Simulation summary

With HSE06+D3, we obtain for triclinic C8H9ClN2O3 (P-1) a V/N of 10 Å³ per atom.
Calculations on monoclinic Hf3Zr3S2Se10 (Cm) with HSE06+D3(BJ) yield a computed electronic band gap of 1.2 eV.
With PET-OMat-S (machine-learned potential), we obtain for triclinic ZnCu2Al2S6 (P1) (remark: without LO-TO splitting) a top zone-centre optical mode of 429 cm⁻¹.
With MACE-MPA-0 (machine-learned potential), we obtain for orthorhombic BaCo2Si (Pmmn) a V/N of 20 Å³ per atom.
Calculations on orthorhombic LaPdSn2 (Cmcm) with BEEF-vdW yield an average DOS within approximately ±0.2 eV of the Fermi level of 0.481 states/eV per atom.
With DFT (r2SCAN), we obtain for orthorhombic thallium lead triiodide (TlPbI3) (Cmcm) (ε_biax = +3.6% in the (001) plane, all other strains zero) a computed direct band gap of 2.514 eV. When unstrained TlPbI3 (Cmcm) is measured, the band gap is 2.3 eV.
Calculations on orthorhombic ScAl2GaN4 (Cmmm) with HLE16 yield an electron effective mass m* of 0.66 mₑ.
With hybrid DFT (HSE06), we obtain for orthorhombic MoCu (Pmma) an average DOS within approximately ±0.2 eV of the Fermi level of 0.541 states/eV per atom and a mean carrier speed at the Fermi energy of 5.011 10⁵ m/s.
Calculations on cubic Fe6In2N (Fm-3m) with DFT (PBEsol) yield a net magnetization of 1.1 μB/atom.
Calculations on 1T-titanium(IV) selenide (P-3m1) with r2SCAN+D3(BJ) yield a K0 of 38 GPa.
With DFT (r2SCAN), we obtain for rhombohedral MgZn3S3Te (R3m) a V/N of 22 Å³ per atom.
With DFT (r2SCAN), we obtain for trigonal Eu2H3Br (P-3m1) a net magnetization of 2.3 μB/atom.
With DFT (r2SCAN), we obtain for cubic ZrRuCoGe (F-43m) a K0 of 191 GPa.
With DFT (PBEsol), we obtain for TaMn2In (P4/mmm) (spins alternating (100) planes) a V/N of 15 Å³ per atom.
Calculations on a nanosheet of Cd2SSe with DFT (PBEsol) (remark: without LO-TO splitting) yield a top zone-centre optical mode of 231 cm⁻¹.
With DFT (r2SCAN), we obtain for trigonal Mg2Hg3ZnS6 (P3m1) (under 2 GPa) an orientationally averaged effective hole mass (harmonic average) of 0.402 mₑ.
Calculations on trigonal V2Se3 (P-31c) with PBEsol+DMFT yield a highest long-lived on-site d-electron moment in the paramagnetic (PM) phase of 2.076 μB and a highest instantaneous on-site magnetic moment of the d electrons of 2.500 μB.
With DFT (r2SCAN), we obtain for tetragonal BaAu3Ga (I4mm) a formation energy from the elements of -0.6 eV/atom.
With DFT (r2SCAN), we obtain for orthorhombic MnCoGe (Pnma) (applied [100]–[001] shear of +3.38%) an average DOS within approximately ±0.4 eV of the Fermi level of 0.356 states/eV per atom, a degree of spin polarisation around EF of -8.73 % and a max. atomic spin moment ms of 3.449 μB. As measured, unstrained MnCoGe (Pnma) has an ordered moment of 3.54 μB (for Mn, 1.2 K, neutron powder diffraction).
Calculations on orthorhombic Y2GaAl4Si (Amm2) with PET-OMat-S (machine-learned potential) yield a V/N of 19 Å³ per atom.
With evGW0@PBEsol, we obtain for SnSe2 (P21/c) a computed direct band gap of 2.622 eV. When SnSe2 (P-3m1) is measured, the smallest direct gap is 1.62 eV (optical measurement).
Calculations on trigonal Be3Hg3SeTe5 (P3m1) (+1% [0001] uniaxial strain) with DFT (PBEsol) yield an energy relative to the unstrained structure of 0.793 meV/atom and a uniaxial stress (+ tensile, − compressive) of 0.946 GPa.
With DFT (r2SCAN), we obtain for monoclinic C3H6N6O5 (P21/c) (under 3 GPa) (remark: doubtful) an electron effective mass m* of 6.78 mₑ.
With MACE-MPA-0 (machine-learned potential), we obtain for Ba3SrAu2O (Cmme) a vt (polycrystal) of 1.577 km s⁻¹ and a θD from elastic constants of 162.7 K.
With HSE06+D3(BJ), we obtain for monoclinic TaPtSe3Te (Cm) (remark: doubtful: it includes the strain energy of another functional's geometry) a formation energy from the elements of -0.5 eV/atom.
With rSCAN, we obtain for tetragonal Mn2NiAl3 (P4/mmm) a net magnetization of 0.9 μB/atom.
With LMBJ, we obtain for rhombohedral MgAl10O16 (R3m) (-1.6% [1-100] uniaxial strain) a computed electronic band gap of 6.8 eV.
With DFT (PBEsol), we obtain for Fe5Ir (Cmmm) (at 5 GPa) a longest Ir bond length in the first coordination shell of 2.484 Å and a relative volume variation of -2.270 %.
With DFT (r2SCAN), we obtain for B2 RhGa (Pm-3m) a V/N of 14 Å³ per atom. Experimentally, RhGa (Pm-3m) has a volume of 13.55 Å³/atom (diffraction).
With DFT (r2SCAN), we obtain for cubic VMnFe4 (F-43m) (using the VMoFe4 cell parameters) (remark: doubtful) a C44 of 106.2 GPa, a max. atomic spin moment ms of 3.781 μB, a Poisson's ratio (Hill) of 0.233, a polycrystalline P-wave velocity of 6.251 km s⁻¹, a vt (polycrystal) of 3.687 km s⁻¹ and a θD from elastic constants of 522.5 K.
Calculations on tetragonal BaLa5Se8 (I-4) with DFT (PBEsol) yield a C33 of 126.9 GPa, a C44 of 31.40 GPa, a Poisson's ratio (Hill) of 0.281, a polycrystalline P-wave velocity of 4.141 km s⁻¹, a vt (polycrystal) of 2.287 km s⁻¹ and a θD from elastic constants of 254.7 K.
Calculations on tetragonal Sr2Ti2Sb2OF2 (I4/mmm) (+1.5% isotropic strain within the (001) plane) with DFT (r2SCAN) yield a unit-cell edge length a of 4.160 Å, a c-axis lattice parameter of 20.72 Å, a ρ of 5.264 g/cm3, a mean nearest-neighbor separation of 2.440 Å, a d_min(Sr–first shell) of 2.490 Å and a longest Sr bond length in the first coordination shell of 2.490 Å. As measured, unstrained Sr2Ti2Sb2OF2 (I4/mmm) has a = 4.109 Å.